Calculated properties

crystal & space group & system & method & remark & result & experimental value \\
\hline
triclinic CH₇In₃O & P-1, No. 2 & - & rVV10 & - & cell volume per atom 16.1 Å³/atom & - \\
orthorhombic VWTa₂S₈ & Imm2, No. 44 & at 0.5 GPa & r²SCAN+D3(BJ) & - & unit-cell parameter a 3.245 Å; cell length b 24.17 Å; lattice parameter c 5.626 Å; crystallographic density Dx 6.423 g/cc; mean nearest-neighbor separation 2.412 Å; shortest W–neighbor distance in the first coordination shell 2.393 Å & - \\
Sc3Ga2Al3P8 & Cmm2 & +1.6% biaxial strain in the (001) plane & r²SCAN & - & longest Al–neighbour distance in the first coordination sphere 2.400 Å; εzz (z normal to the (001) plane) -1.822 % & - \\
tetragonal Ni₉Fe₂Si & P4/mmm, No. 123 & - & HSE & - & electronic density of states near the Fermi level (within about 0.4 eV) 0.234 states/eV per atom; degree of spin polarisation around EF 12.18 %; highest spin moment of any atom 3.559 μ_B & - \\
tetragonal CuCsF₃ & P4/mbm, No. 127 & - & GGA-PBEsol & doubtful & bulk modulus B0 33 GPa & - \\
hexagonal AlCuZr & P-62m, No. 189 & - & PET-OMAD-S (machine-learned potential) & - & heat of formation -0.44 eV atom⁻¹ & - \\
GeSn8C & R3m & - & PET-OMAD-S (machine-learned potential) & - & heat of formation 0.37 eV atom⁻¹ & - \\
wolframite InTaO4 & P2/c & +0.5% biaxial strain in the (001) plane & HSE & - & unit-cell parameter a 4.864 Å; cell length b 5.833 Å; lattice parameter c 5.145 Å; crystallographic density Dx 8.188 g/cc; mean nearest-neighbor separation 1.963 Å; shortest O–neighbor distance in the first coordination shell 1.892 Å & InTaO4 (wolframite, P2/c): a = 4.826, b = 5.775, c = 5.155 Å (powder XRD, on the paper's own axes) \\
tetragonal Ag₂NiFe & P4mm, No. 99 & - & PET-OMat-S (machine-learned potential) & - & C44 52.98 GPa; Poisson's ratio (Voigt–Reuss–Hill average) 0.347; speed of sound (longitudinal, polycrystalline) 4.158 km s⁻¹; polycrystalline shear wave velocity 2.012 km s⁻¹; θD from the mean sound velocity 275.6 K & - \\
hanawaltite (Hg₇O₃Cl₂) & - & (001) biaxial strain, ε = -1% & HSE & - & cell volume per atom 23.6 Å³/atom & unstrained Hg7O3Cl2 (Pbcm): volume 22.09 Å³/atom (diffraction) \\
tetragonal BiLaS & P4/nmm, No. 129 & (001) biaxial strain, ε = -0.8% & r²SCAN & - & εzz (z normal to the (001) plane) 0.292 % & - \\
CdMnSe2 & R3m & - & rSCAN & not the ground state & magnetization M 1.25 Bohr magnetons per atom & - \\
C8H4Cr2O8P2 & Cmce & - & HSE & - & electron effective mass 8.09 m0 & - \\
SnGeSTe & Pm & +3% uniaxial strain along [010] & r²SCAN+rVV10 & - & unit-cell parameter a 4.583 Å; cell length b 4.145 Å; lattice parameter c 11.24 Å; crystallographic density Dx 5.458 g/cc; mean nearest-neighbor separation 2.634 Å; shortest Te–neighbor distance in the first coordination shell 2.734 Å & - \\
ZnBiP & P3m1 & - & rVV10 & - & heat of formation 0.11 eV atom⁻¹ & - \\
trigonal ytterbium oxyselenide (Yb₂O₂Se) & P-3m1, No. 164 & at 3 GPa & GGA-PBEsol & - & cell volume per atom 15.5 Å³/atom & Yb2O2Se (P-3m1) at ambient pressure: volume 16.41 Å³/atom (diffraction) \\
trigonal MoSSe & P3m1, No. 156 & - & LDA & - & calculated Eg 0.56 eV & MoSSe (Janus 1H monolayer, P3m1): optical gap 1.75 eV (monolayer, 77 K, photoluminescence) \\
B19 IrMo & Pmma, No. 51 & - & GGA-PBEsol & - & cell volume per atom 14.5 Å³/atom & volume 14.64 Å³/atom (diffraction) \\
tetragonal CrGeO₄ & P-42₁m, No. 113 & - & TASK & - & electronic density of states near the Fermi level (within about 0.4 eV) 0.192 states/eV per atom; degree of spin polarisation around EF 99.88 %; highest spin moment of any atom 2.420 μ_B & - \\
monoclinic C₁₄H₈O₂ & P2₁/c, No. 14 & at 1 GPa & r²SCAN0 & - & calculated Eg 3.95 eV & - \\
orthorhombic HfO₃ & Cmcm, No. 63 & +1% biaxial strain in (010), no Poisson relaxation & optB88-vdW & - & electron effective mass 1.06 m0 & - \\
tetragonal TaRbCs₂OF₅ & I4mm, No. 107 & - & rVV10 & doubtful: a missing or small moment may come from starting with too little spin, or none & electronic density of states near the Fermi level (within about 0.2 eV) 0.571 states/eV per atom & - \\
tetragonal PbY₂ & P4/nmm, No. 129 & cell parameters taken from Y₂Sb & PET-MAD-S 1.6 (machine-learned potential) & - & isotropic shear modulus μ (Hill approximation) 35.23 GPa; aggregate Young's modulus Y (VRH) 89.67 GPa; C11 97.96 GPa; C12 53.28 GPa; C13 34.39 GPa; C33 156.1 GPa & - \\
In6Al3GaP10 & Pm & -4.5% biaxial strain in the (100) plane, other dimensions held & r²SCANh & - & calculated Eg (direct) 1.918 eV & - \\
galena (lead sulfide) & - & - & r²SCAN & without LO-TO splitting & top zone-centre optical mode 47 cm-1 & highest zone-centre phonon 65.04 cm⁻¹ (300 K, zone-centre TO phonon) \\
rhombohedral ordered GeS₀.₅Te₀.₅ & R3m, No. 160 & (0001) biaxial strain, ε = +0.75% & GGA-PBEsol & without LO-TO splitting & top zone-centre optical mode 203 cm-1 & - \\
cubic CaMgRb₂F₆ & Fm-3m, No. 225 & - & GGA-PBEsol & - & calculated Eg (direct) 6.912 eV & - \\
Zn5CuSiO8 & Immm & - & HSE & - & highest spin moment of any atom 0.720 μ_B & - \\
hexagonal SnCuLa₃Se₇ & P6₃, No. 173 & +2% biaxial strain in (0001), no Poisson relaxation & PBEsol0 & - & calculated Eg (direct) 3.045 eV & - \\
orthorhombic Pb₃Fe₂Mn & Cmmm, No. 65 & - & HSE & without LO-TO splitting & top zone-centre optical mode 218 cm-1 & - \\
orthorhombic ReMoS₂Te₂ & Imm2, No. 44 & (001) biaxial strain, ε = -1.6% & GGA-PBEsol & - & cell volume per atom 21.0 Å³/atom & - \\
rhombohedral Mo₂Ti₂C₃N & R-3m, No. 166 & - & HSE & - & calculated Eg 0.00 eV & - \\